First-principles data

| Compound | Symmetry | System | Functional | Remark | Result | observed |
|---|---|---|---|---|---|---|
| Hf3O8Sn | P1 | - | r2SCAN with the gap of HSE06, with independent particles | - | extinction coefficient k of the film at 193 nm 0.24; film n at 193 nm 2.61 | - |
| AlGeO3 | P-31m | temperature: 300, grain: 20, mass of: Al, mass: 69.7 | Boltzmann equation in r2SCAN, with Al's mass set to 69.7 | - | orientation-averaged phonon thermal conductivity at room temperature from the Boltzmann transport equation using r²SCAN and a modified mass for one element 40.19 W/(m K); maximum directional κL at room temperature from the r2SCAN phonon Boltzmann transport equation with one element's mass modified 47.27 W/(m K); lowest directional κL at room temperature (r2SCAN, phonon BTE, mass of one element altered) 26.04 W/(m K); lattice thermal conductivity anisotropy κ_max/κ_min at room temperature with one element's mass changed (BTE, r2SCAN) 1.82; isotopically pure average lattice thermal conductivity at room temperature (r2SCAN, BTE, one element's mass changed) 40.95 W/(m K); average frequency-normalised phonon broadening at room temperature from Boltzmann transport in r2SCAN with a modified mass for one element 0.82 % | - |
| matsubaraite (O22Si4Sr4Ti5) | C2/m | - | r2SCAN meta-GGA | - | modulus of elasticity in shear 64 GPa; Young's modulus 168 GPa | - |
| GeLi4MnO6 | C2 | - | r2SCAN+U | - | largest atom-resolved magnetic moment 2.62 μB; μ0M 0.00 T; min(E_non-FM) − EFM -1 meV per magnetic atom | - |
| GeS7Sb4 | P-3m1 | - | r2SCAN+rVV10 | - | volume per atom 23.6 Å³ per atom | - |
| MoN | P63/mmc | - | r2SCAN meta-GGA | - | hyperbolic bandwidth 0.00 eV; chroma 24; L* 82; red–green coordinate a* 3; yellowness (b*) 24; lowest principal plasma energy 3.49 eV | - |
| CLa3S2 | C2/m | spin-orbit: if heavy | r2SCAN meta-GGA | - | lowest principal value of ρe-ph at room temperature from r2SCAN with any correction for spin-orbit interaction 46.48 μΩ·cm; resistivity along the most resistive direction divided by that along the least resistive (r²SCAN, any spin-orbit correction included) 1.16; r2SCAN Ziman electron-phonon resistivity at 77 K, SOC-corrected where applicable 6.95 μΩ·cm; phonon-limited TCR at room temperature (r2SCAN, including any SOC correction) 0.376 % per K; electron mean free time in the Drude model at room temperature 7.99 fs; intraband plasma energy at the r2SCAN level 3.54 eV | - |
| Zr4N5 | C2/m | (001) surface | r2SCAN meta-GGA | - | specific surface energy 1.42 J/m2 | - |
| Cl4DyTl | C2/c | - | r2SCAN+rVV10 | - | density 4.39 g/cm³; ΔE vs. competing phases 69 meV per atom | - |
| GeMg6Sn2(01-12) | P-3m1 | - | r2SCAN meta-GGA | - | specific surface energy 0.63 J/m2 | - |
| Ge3Ti5 | P63/mcm | - | linear response in r2SCAN | - | λ 0.26 | - |
| Ag3Y2 | I4/mmm | - | r2SCAN meta-GGA | - | volume per atom 22.3 Å³ per atom | - |
| CaNbO3 | Pnma | - | DFT (PBEsol) | - | magnetic moment per atom 0.00 μ_B/atom | - |
| Rb3NaTe2 | Pmn21 | - | HSE06 hybrid DFT | - | theoretical electronic band gap 2.50 eV | - |
| Zr2Be2Zn | P4/mbm | - | r2SCAN meta-GGA | - | volume per atom 15.4 Å³ per atom | - |
| InN4SbZn2 | Pmn21 | - | HSE06 hybrid DFT | - | volume per atom 13.5 Å³ per atom | - |
| Gd5Y3O12 | I212121 | - | r2SCAN meta-GGA | without LO-TO splitting | highest optical phonon frequency at Γ 575 cm^-1 | - |
| Ni3S3Sr | P63/m | - | r2SCAN+rVV10 | - | plasma energy along the a direction 0.66 eV; unscreened plasma frequency along b 0.66 eV; unscreened plasma frequency along c 4.57 eV; largest principal value of the plasma frequency tensor 4.57 eV | - |
| Na2HfSi2O7 | P-1 | (1-10) surface | r2SCAN meta-GGA | - | specific surface energy 0.92 J/m2 | - |
| W2SbAs3O12 | Pm | - | strained cells' levels (r2SCAN, without spin-orbit coupling) | - | conduction-band deformation potential 4.3 eV | - |
| KO5Sr2Ta | I4/mcm | - | r2SCAN meta-GGA | - | volume per atom 16.6 Å³ per atom | - |
| HgMg2Se3 | Cc | - | r2SCANh | - | theoretical electronic band gap 2.27 eV | - |
| N3ScTi2 | I4/mmm | - | r2SCAN meta-GGA | - | formation energy from the elements -1.98 eV/atom | - |
| Ag2AsSe3 | Imm2 | - | r2SCAN meta-GGA | - | modulus of elasticity in shear 9 GPa; Young's modulus 24 GPa | - |
| Al2GeSe | I-42d | - | HSE06 hybrid DFT | - | theoretical electronic band gap 1.79 eV | - |
| Nd2Sn2O7 | Fd-3m | - | r2SCAN meta-GGA | without LO-TO splitting | highest optical phonon frequency at Γ 708 cm^-1 | highest zone-centre phonon 720 cm⁻¹ (Raman) |
| BaNiO2 | Cmcm | - | r2SCAN+U | - | compression modulus 85 GPa | - |
| OTi6 | P-31c | - | phonons alone in r2SCAN, at 300 K | - | electron λ_mfp (300 K, r2SCAN, any SOC correction applied) 3.0 nm; phonon-limited electrical resistivity at room temperature 95.07 μΩ·cm | - |
| wurtzite-stannite Cu2CdGeS4 | Pmn21 | - | r2SCAN's bands fitted to HSE06's (with spin-orbit coupling) | - | SOC-included HSE06 gap of the input bands 1.71 eV | - |
| MgNi2Sc6(1 0 1) | Immm | no spin | r2SCAN meta-GGA | - | specific surface energy 1.29 J/m2 | - |
| CuRb2TaTe4(0 0 1) | Fddd | - | r2SCAN meta-GGA | - | specific surface energy 0.08 J/m2 | - |
| Mg2Sn2As3P | C2 | - | Boltzmann equation in r2SCAN | - | wave-like tunneling fraction of the lattice thermal conductivity at room temperature from the Boltzmann transport equation with r2SCAN 0.48 %; r2SCAN Boltzmann-transport lattice thermal conductivity anisotropy (highest/lowest direction) at room temperature 1.18; κ_lat along the lowest-conductivity axis (T = 300 K, BTE, r²SCAN) 11.92 W/(m K); average frequency-normalised phonon linewidth at room temperature (Boltzmann transport, r2SCAN) 0.82 %; r2SCAN BTE lattice thermal conductivity at room temperature, averaged over x, y and z 12.76 W/(m K); average lattice thermal conductivity at room temperature for a grain size of 20 nm (r2SCAN) 2.35 W/(m K) | - |